| Compound | Symmetry | System | Method | Remark | Result | lab value |
|---|---|---|---|---|---|---|
| YNi5 | P6/mmm | - | DFT (PBEsol) | - | a 4.809 Å; unit-cell edge length c 3.898 Å; mass per unit volume 8.134 g/cm³; average nearest-neighbour interatomic distance 2.457 Å; shortest Y–neighbor distance in the first coordination shell 2.776 Å; d_max from Y to its first coordination shell 3.095 Å | a = 4.893, c = 3.975 Å (hexagonal), density = 7.76 g/cm³ (CaCu5 type, X-ray density from lattice constants) |
| NbTa₆C₇ | R3̄m, no. 166 | 6 GPa | DFT (PBEsol) | - | a 3.125 Å; unit-cell edge length c 53.57 Å; mass per unit volume 13.88 g/cm³; average nearest-neighbour interatomic distance 2.207 Å; shortest Nb–neighbor distance in the first coordination shell 2.217 Å; d_max from Nb to its first coordination shell 2.217 Å | - |
| SnAl₂O₅ | P1̄, no. 2 | -1.6% equibiaxial strain in (001) | DFT (PBE) | - | a 5.737 Å; unit-cell parameter b 7.445 Å; unit-cell edge length c 8.586 Å; mass per unit volume 4.860 g/cm³; average nearest-neighbour interatomic distance 1.896 Å; shortest O–neighbor distance in the first coordination shell 1.875 Å | - |
| Si₅C₃ | Pm, no. 6 | uniaxial [100] strain of -1% | r2SCAN meta-GGA | - | a 5.677 Å; unit-cell parameter b 3.183 Å; unit-cell edge length c 5.888 Å; mass per unit volume 2.901 g/cm³; average nearest-neighbour interatomic distance 1.840 Å; shortest Si–neighbor distance in the first coordination shell 1.844 Å | - |
| CuCaP | P6₃/mmc, no. 194 | uniaxial [0001] strain of +1.5% | r2SCAN meta-GGA | - | a 4.002 Å; unit-cell edge length c 8.010 Å; mass per unit volume 4.024 g/cm³; average nearest-neighbour interatomic distance 2.559 Å; shortest Ca–neighbor distance in the first coordination shell 3.057 Å; d_max from Ca to its first coordination shell 3.057 Å | unstrained CuCaP (P63/mmc): a = 4.055 Å (X-ray diffraction) |
| AlCoPtNi | Pmmm | +2% uniaxial strain along [001] | DFT (PBEsol) | - | a 3.579 Å; unit-cell parameter b 3.653 Å; unit-cell edge length c 3.778 Å; mass per unit volume 11.42 g/cm³; average nearest-neighbour interatomic distance 2.557 Å; shortest Al–neighbor distance in the first coordination shell 2.557 Å | - |
| Nb3Rh | Pm-3n | - | DFT (PBE) | - | a 5.160 Å; mass per unit volume 9.225 g/cm³; average nearest-neighbour interatomic distance 2.656 Å; shortest Nb–neighbor distance in the first coordination shell 2.580 Å; d_max from Nb to its first coordination shell 3.160 Å | a = 5.115 Å (A15, quenched from 1000 C, X-ray diffraction) |
| PdTeSe | P3m1, no. 156 | +3% equibiaxial strain in (0001) | PBE+D3(BJ) | - | a 4.023 Å; unit-cell edge length c 4.695 Å; mass per unit volume 7.900 g/cm³; average nearest-neighbour interatomic distance 2.636 Å; shortest Pd–neighbor distance in the first coordination shell 2.612 Å; d_max from Pd to its first coordination shell 2.683 Å | - |
| Co₉WTaTi | P3m1, no. 156 | - | r2SCAN meta-GGA | - | a 5.045 Å; unit-cell edge length c 6.179 Å; mass per unit volume 11.50 g/cm³; average nearest-neighbour interatomic distance 2.504 Å; shortest Co–neighbor distance in the first coordination shell 2.498 Å; d_max from Co to its first coordination shell 2.546 Å | - |
| CrWO₆ | P4/mmm, no. 123 | -2% equibiaxial strain in (001) | r2SCAN meta-GGA | - | a 5.126 Å; unit-cell edge length c 3.759 Å; mass per unit volume 5.579 g/cm³; average nearest-neighbour interatomic distance 1.803 Å; shortest W–neighbor distance in the first coordination shell 1.865 Å; d_max from W to its first coordination shell 1.880 Å | - |
| VNbTi₂N₄ | C2/m, no. 12 | - | DFT (PBEsol) | - | a 9.921 Å; unit-cell parameter b 2.987 Å; unit-cell edge length c 5.163 Å; mass per unit volume 6.514 g/cm³; average nearest-neighbour interatomic distance 2.062 Å; ∠(a, c) of the conventional cell 99.94 deg | - |
| WCrB₂ | Amm2, no. 38 | +1.2% equibiaxial strain in (100) | DFT-LDA | - | a 2.951 Å; unit-cell parameter b 3.065 Å; unit-cell edge length c 8.208 Å; mass per unit volume 11.52 g/cm³; average nearest-neighbour interatomic distance 2.010 Å; shortest B–neighbor distance in the first coordination shell 1.785 Å | - |
| InS | Pnnm, no. 58 | initial symmetry P21/c | r2SCAN meta-GGA | doubtful | a 4.715 Å | a = 4.443, b = 10.642, c = 3.94 Å (diffraction, on the paper's own axes) |
| Na₂O | Pnma, no. 62 | uniaxial [100] strain of +3% | DFT (PBE) | - | a 6.311 Å; unit-cell parameter b 3.735 Å; unit-cell edge length c 7.080 Å; mass per unit volume 2.467 g/cm³; average nearest-neighbour interatomic distance 2.371 Å; shortest Na–neighbor distance in the first coordination shell 2.357 Å | unstrained Na2O (fluorite, Fm-3m): density = 2.39 g/cm³ (X-ray) |
| NiCoGeSi | P2₁, no. 4 | - | DFT (PBE) | - | a 4.561 Å; unit-cell parameter b 4.585 Å; unit-cell edge length c 4.582 Å; mass per unit volume 7.569 g/cm³; average nearest-neighbour interatomic distance 2.352 Å; ∠(a, c) of the conventional cell 90.92 deg | - |
| AlGa₅N₃Sb₃ | Pm, no. 6 | - | DFT (PBE) | - | a 7.837 Å; unit-cell parameter b 3.262 Å; unit-cell edge length c 10.80 Å; mass per unit volume 4.748 g/cm³; average nearest-neighbour interatomic distance 2.177 Å; ∠(a, c) of the conventional cell 97.37 deg | - |
| PtIrCoRuSi₈ | Pmm2, no. 25 | +2.4% equibiaxial strain in (001) | DFT (PBEsol) | - | a 3.947 Å; unit-cell parameter b 6.074 Å; unit-cell edge length c 7.396 Å; mass per unit volume 7.231 g/cm³; average nearest-neighbour interatomic distance 2.374 Å; shortest Pt–neighbor distance in the first coordination shell 2.497 Å | - |
| ordered Ge₀.₄Si₀.₆ | R3m, no. 160 | - | DFT (PBE) | - | a 3.939 Å; unit-cell edge length c 48.22 Å; mass per unit volume 3.529 g/cm³; average nearest-neighbour interatomic distance 2.404 Å; shortest Ge–neighbor distance in the first coordination shell 2.415 Å; d_max from Ge to its first coordination shell 2.429 Å | - |
| Sc₂YN₃ | Cmcm, no. 63 | uniaxial [010] strain of -2.25% | DFT (PBE) | - | a 11.68 Å; unit-cell parameter b 6.448 Å; unit-cell edge length c 4.685 Å; mass per unit volume 4.157 g/cm³; average nearest-neighbour interatomic distance 2.156 Å; shortest N–neighbor distance in the first coordination shell 2.110 Å | - |
| Tb₃GeCoSe₇ | P6₃, no. 173 | - | DFT (PBE) | - | a 10.09 Å; unit-cell edge length c 6.407 Å | - |
| CuAu-ordered In₀.₅Ga₀.₅P | P4̄m2, no. 115 | - | DFT (PBEsol) | - | a 3.986 Å; unit-cell edge length c 5.688 Å; mass per unit volume 4.528 g/cm³; average nearest-neighbour interatomic distance 2.416 Å | - |
| Li2TaNbO6 | R-3 | +0.5% uniaxial strain along [11-20] | DFT (PBEsol) | - | a 5.171 Å; unit-cell edge length c 13.70 Å; mass per unit volume 6.008 g/cm³; average nearest-neighbour interatomic distance 1.983 Å; shortest O–neighbor distance in the first coordination shell 1.978 Å; d_max from O to its first coordination shell 2.001 Å | - |
| ordered Mg₀.₅Cd₀.₂₅Zn₀.₂₅O | P4/mmm, no. 123 | -2% equibiaxial strain in (110) | DFT (PBEsol) | - | a 4.394 Å; unit-cell edge length c 4.314 Å; mass per unit volume 5.792 g/cm³; average nearest-neighbour interatomic distance 2.157 Å; shortest Mg–neighbor distance in the first coordination shell 2.157 Å; d_max from Mg to its first coordination shell 2.197 Å | - |
| Ba₂SI₂ | Ibam, no. 72 | uniaxial [010] strain of +1.5% | DFT (PBE) | - | a 8.632 Å; unit-cell parameter b 13.69 Å; unit-cell edge length c 7.822 Å; mass per unit volume 4.027 g/cm³; average nearest-neighbour interatomic distance 3.221 Å; shortest Ba–neighbor distance in the first coordination shell 2.991 Å | - |